- h-MgO, at p = 4 GPa: DFT (r2SCAN) (remark: without LO-TO splitting) ω_max(Γ) 573 cm^-1; vs measured: MgO (rocksalt, Fm-3m) at ambient pressure: highest zone-centre phonon = 401 cm⁻¹ (powder, IR absorption)
- CoCl₂, two-dimensional structure, +1.2% in-plane biaxial strain: DFT (PBE) (remark: without LO-TO splitting) ω_max(Γ) 236 cm^-1
- tetragonal Au₂ZnO₄ (space group I4₁/amd, No. 141): revPBE+D3(BJ) (remark: without LO-TO splitting) ω_max(Γ) 637 cm^-1
- Si-I: DFT (LDA) (remark: without LO-TO splitting) ω_max(Γ) 512 cm^-1; vs measured: highest zone-centre phonon = 520 cm⁻¹ (Raman scattering)
- PbHgSeTe (space group P63mc): PET-OMAD-S+D3(BJ) (machine-learned potential) (remark: without LO-TO splitting) ω_max(Γ) 165 cm^-1
- Ir4GeSi3 (space group Pm): PET-OMat-S (machine-learned potential) (remark: without LO-TO splitting) ω_max(Γ) 411 cm^-1
- Sb2S3 (space group R-3m): DFT (LDA) (remark: without LO-TO splitting) ω_max(Γ) 292 cm^-1
- monoclinic HfSeTe (space group P2/m, No. 10), uniaxial [100] strain of +2.4%, laterally clamped: PBE+D3(BJ) (remark: without LO-TO splitting) ω_max(Γ) 204 cm^-1
- CrMoN2 (space group Pmm2): SevenNet-0 (machine-learned potential) (remark: without LO-TO splitting) ω_max(Γ) 649 cm^-1
- cubic perovskite PbSnO3 (space group Pm-3m): DFT (PBE) (remark: without LO-TO splitting) ω_max(Γ) 636 cm^-1
- hexagonal Cu₃O₂Se (space group P6̄m2, No. 187): MACE-MPA-0 (machine-learned potential) (remark: without LO-TO splitting) ω_max(Γ) 429 cm^-1
- rock-salt ZnO, +0.5% biaxial strain parallel to (001): r2SCAN+D3(BJ)-ATM (remark: without LO-TO splitting) ω_max(Γ) 268 cm^-1; vs measured: unstrained ZnO (P63mc): highest zone-centre phonon = 551.7 cm⁻¹ (single crystal, 10 K, inelastic neutron scattering)
- orthorhombic Zr₄O₇Te (space group Pmm2, No. 25): MACE-MPA-0 (machine-learned potential) (remark: doubtful: it relaxed to a cell whose proportions differ from the given one's by over 8%; without LO-TO splitting) ω_max(Γ) 620 cm^-1
- cubic SrTiO₃ (space group Pm3̄m, No. 221), at p = 20 GPa: DFT (PBEsol) (remark: without LO-TO splitting) ω_max(Γ) 650 cm^-1; vs measured: SrTiO3 (cubic perovskite, Pm-3m) at ambient pressure: highest zone-centre phonon = 544 cm⁻¹ (single crystal, 300 K, infrared ellipsometry)
- rhombohedral MoSeTe (space group R3m, No. 160), -1.2% biaxial strain parallel to (0001): PET-OMat-S+D3(BJ) (machine-learned potential) (remark: without LO-TO splitting) ω_max(Γ) 324 cm^-1
- HfZrGe2O8 (space group C222): MACE-MPA-0 (machine-learned potential) (remark: without LO-TO splitting) ω_max(Γ) 800 cm^-1